{"formula": "ordered AlP₀.₅As₀.₅", "sg": "R3m, no. 160", "xc": "PBEsol", "minimum optical phonon frequency ω_min at the Γ point (imaginary modes negative) [cm-1]": 85.27}
{"formula": "LiHf₂", "sg": "I4/mmm, no. 139", "xc": "PBEsol", "minimum optical phonon frequency ω_min at the Γ point (imaginary modes negative) [cm-1]": 127.5}
{"formula": "TaSbV₂O₁₀", "sg": "P4, no. 75", "xc": "SevenNet-l3i5 (machine-learned potential)", "remark": "doubtful", "minimum optical phonon frequency ω_min at the Γ point (imaginary modes negative) [cm-1]": 19.32}
{"formula": "Zn₃S₂Te", "sg": "I4̄m2, no. 119", "case": "-4.5% equibiaxial strain in (001)", "xc": "SevenNet-0 (machine-learned potential)", "minimum optical phonon frequency ω_min at the Γ point (imaginary modes negative) [cm-1]": 45.13}
{"formula": "Pt2NCl", "sg": "P-4m2", "case": "+1.6% biaxial strain in the (001) plane, other dimensions held", "xc": "PET-OMat-S (machine-learned potential)", "minimum optical phonon frequency ω_min at the Γ point (imaginary modes negative) [cm-1]": 97.95}
{"formula": "AlGaInP₃", "sg": "P3m1, no. 156", "xc": "PET-OMat-S (machine-learned potential)", "minimum optical phonon frequency ω_min at the Γ point (imaginary modes negative) [cm-1]": 57.16}
{"formula": "GaAlP2", "sg": "P-4m2", "case": "+1.6% uniaxial strain along [100]", "xc": "PBE", "minimum optical phonon frequency ω_min at the Γ point (imaginary modes negative) [cm-1]": 123.8, "average electronic part of the relative permittivity": 9.398, "long-wavelength refractive index n∞ averaged over polarisation directions": 3.066}
{"formula": "Mo₂WN₃", "sg": "P6̄m2, no. 187", "xc": "PET-OMat-S (machine-learned potential)", "minimum optical phonon frequency ω_min at the Γ point (imaginary modes negative) [cm-1]": 80.27}
{"formula": "ordered Si₀.₅Ge₀.₅", "sg": "P2₁/m, no. 11", "case": "ε_biax = +2% in the (001) plane, all other strains zero", "xc": "Tersoff (force field)", "minimum optical phonon frequency ω_min at the Γ point (imaginary modes negative) [cm-1]": 124.5}
{"formula": "Al2PSb", "sg": "P3m1", "xc": "MACE-MPA-0 (machine-learned potential)", "minimum optical phonon frequency ω_min at the Γ point (imaginary modes negative) [cm-1]": 85.05}
{"formula": "tetragonal TiBaO₃", "case": "-3% equibiaxial strain in (100)", "xc": "SevenNet-0 (machine-learned potential)", "minimum optical phonon frequency ω_min at the Γ point (imaginary modes negative) [cm-1]": -214.1}
{"formula": "Sn₂AgCo", "sg": "P3̄m1, no. 164", "xc": "PBE", "minimum optical phonon frequency ω_min at the Γ point (imaginary modes negative) [cm-1]": 100.7}
{"formula": "PdRb₂C₂", "sg": "P3̄m1, no. 164", "xc": "PBEsol", "minimum optical phonon frequency ω_min at the Γ point (imaginary modes negative) [cm-1]": 38.28, "average electronic part of the relative permittivity": 5.359, "long-wavelength refractive index n∞ averaged over polarisation directions": 2.315}
{"formula": "ordered Sc₀.₅In₀.₅N", "sg": "R3̄m, no. 166", "case": "ε_[0001] = -3%, uniaxial", "xc": "PBEsol", "minimum optical phonon frequency ω_min at the Γ point (imaginary modes negative) [cm-1]": 146.5, "average electronic part of the relative permittivity": 9.070}
{"formula": "Sr₂OBr₂", "sg": "Cmmm, no. 65", "xc": "PBE", "minimum optical phonon frequency ω_min at the Γ point (imaginary modes negative) [cm-1]": -30.66}
{"formula": "PtGeAs", "sg": "F4̄3m, no. 216", "xc": "LDA", "minimum optical phonon frequency ω_min at the Γ point (imaginary modes negative) [cm-1]": 165.8}
{"formula": "VSiC₂", "sg": "Pm, no. 6", "xc": "PET-OMat-S (machine-learned potential)", "minimum optical phonon frequency ω_min at the Γ point (imaginary modes negative) [cm-1]": 89.68}
{"formula": "BiSbSeTe₂", "sg": "P2₁/m, no. 11", "case": "+2.4% equibiaxial strain in (010)", "xc": "SevenNet-0+D3(BJ) (machine-learned potential)", "minimum optical phonon frequency ω_min at the Γ point (imaginary modes negative) [cm-1]": 28.60}
{"formula": "Sr2HfGeO6", "sg": "Fm-3m", "xc": "MACE-MPA-0+D3(BJ) (machine-learned potential)", "minimum optical phonon frequency ω_min at the Γ point (imaginary modes negative) [cm-1]": -100.5}
{"formula": "CSi₇", "sg": "Pmm2, no. 25", "xc": "PBE", "minimum optical phonon frequency ω_min at the Γ point (imaginary modes negative) [cm-1]": 125.9}
{"formula": "ordered Sc₀.₅Al₀.₅N", "sg": "R3m, no. 160", "xc": "PBEsol", "minimum optical phonon frequency ω_min at the Γ point (imaginary modes negative) [cm-1]": 161.6}
{"formula": "AlB2-type TiB2", "sg": "P6/mmm", "case": "+3.38% shear strain between [0001] and [1-100]", "xc": "PBEsol", "minimum optical phonon frequency ω_min at the Γ point (imaginary modes negative) [cm-1]": 492.6}
{"formula": "cubic SrTiO3", "sg": "Pm-3m", "case": "-1.5% uniaxial strain along [001], other dimensions held", "xc": "PET-OMat-S (machine-learned potential)", "minimum optical phonon frequency ω_min at the Γ point (imaginary modes negative) [cm-1]": -126.7}
{"formula": "cubic ZnKF₃", "case": "+2% [001] uniaxial strain, lateral dimensions fixed", "xc": "PBEsol", "minimum optical phonon frequency ω_min at the Γ point (imaginary modes negative) [cm-1]": 111.6, "average electronic part of the relative permittivity": 2.399, "long-wavelength refractive index n∞ averaged over polarisation directions": 1.549, "refractive index difference ne − no": 0.001, "expt.": "unstrained ZnKF3 (Pm-3m): electronic permittivity = 2.17 (single crystal, infrared reflectivity at room temperature), refractive index = 1.53 (at 589 nm)"}
{"formula": "hcp Ag", "sg": "P6₃/mmc, no. 194", "xc": "PET-OMAD-S (machine-learned potential)", "minimum optical phonon frequency ω_min at the Γ point (imaginary modes negative) [cm-1]": 76.93}
{"formula": "SnCd₂S₃", "sg": "P3̄m1, no. 164", "xc": "PBEsol", "minimum optical phonon frequency ω_min at the Γ point (imaginary modes negative) [cm-1]": 66.84}
{"formula": "HfNI", "case": "atomically thin sheet, +2% in-plane biaxial strain", "xc": "PET-OMat-S+D3(BJ) (machine-learned potential)", "minimum optical phonon frequency ω_min at the Γ point (imaginary modes negative) [cm-1]": 61.14}
{"formula": "PbMg₂", "sg": "Fm3̄m, no. 225", "case": "-1.5% equibiaxial strain in (001)", "xc": "EAM (force field)", "minimum optical phonon frequency ω_min at the Γ point (imaginary modes negative) [cm-1]": 149.5}
{"formula": "Sn₇C", "sg": "P4̄3m, no. 215", "case": "ε_biax = -4.5% in the (001) plane, all other strains zero", "xc": "PET-OMat-S (machine-learned potential)", "minimum optical phonon frequency ω_min at the Γ point (imaginary modes negative) [cm-1]": 14.63}
{"formula": "Mo3Ti", "sg": "Pm-3n", "xc": "PET-OMat-S (machine-learned potential)", "minimum optical phonon frequency ω_min at the Γ point (imaginary modes negative) [cm-1]": 118.7}
{"formula": "SnSi5Ge6", "sg": "P3m1", "xc": "GFN1-xTB (tight binding)", "minimum optical phonon frequency ω_min at the Γ point (imaginary modes negative) [cm-1]": 30.45}
{"formula": "L10 ZnPt", "xc": "PBE", "minimum optical phonon frequency ω_min at the Γ point (imaginary modes negative) [cm-1]": 147.8}